We ran LDA (VWN) on HfNbSi$_8$Ti$_4$Zr$_2$ in Pmm2 and found that its density of states within about 0.4 eV of the Fermi level is 0.584 states/eV per atom.
When a neutral As-site vacancy (VAs) (next to 3 Al and 1 Ga) in Al$_2$As$_2$GaP in P3m1 (24-atom cell, chemical potentials of the pure elements) is calculated with PBEsol, the defect formation energy is 3.59 eV.
We ran PBE+D3 on a neutral Te-on-Bi antisite (site 4 of 5) in Bi5SbSeTe8 in P1 (30-atom cell, from the pure elements) (remark: doubtful: it includes the strain energy of another functional's geometry) and found that its defect formation energy is 0.97 eV.
When orthorhombic palladium monogermanide(010) (5.4 Å thick layer) is calculated with r2SCAN, the work function is 4.47 eV.
We ran HSE06@PBE on monoclinic ZrO2 in P21/c and found that its calculated widest gap near the Fermi level is 5.559 eV and its calculated gap between filled and empty levels is 5.559 eV. In the lab, it shows a band gap of 5.5 eV.
When tellurium-I(0001) (15.9 Å thick layer) is calculated with PBEsol+D3 (remark: doubtful: it includes the strain energy of another functional's geometry), the surface energy is 0.76 J/m2.
We ran SevenNet-l3i5+D3(BJ) (machine-learned potential) on SbOBr (antimony oxybromide) in P4/nmm and found that its volume is 20.0 Å³/atom.
When a Cl-for-Te substitution (ClTe) in merenskyite (palladium ditelluride) (+0.8% biaxial strain in the (0001) plane, 1/18 doping) is calculated with PBEsol, the substitution energy is 0.10 eV.